CsO4I [I41/amd]
functional: r²SCAN
mean atomic volume: 22 Å^3/atom
experimental value: CsO4I (Pnma): volume = 21.20 Å³/atom (diffraction)

Cd₃SbBr₃ [Pm-3m]
functional: GGA-PBEsol
mean atomic volume: 28 Å^3/atom

Cd₃Zn₂STe₄ [Cm]
functional: r²SCAN
mean atomic volume: 30 Å^3/atom

Ag₃Au₈ [C2/m]
functional: GGA-PBEsol
mean atomic volume: 17 Å^3/atom

RuNb₃Ta₂ [Cmmm]
functional: GGA-PBEsol
mean atomic volume: 17 Å^3/atom

ordered Si₁.₅Ge₀.₅C [Cmc2₁]
functional: LDA
mean atomic volume: 13 Å^3/atom

Au₃CuTiZr [Imm2]
functional: GGA-PBEsol
mean atomic volume: 17 Å^3/atom

Hg₃Sr [P6₃/mmc]
functional: GGA-PBEsol
mean atomic volume: 26 Å^3/atom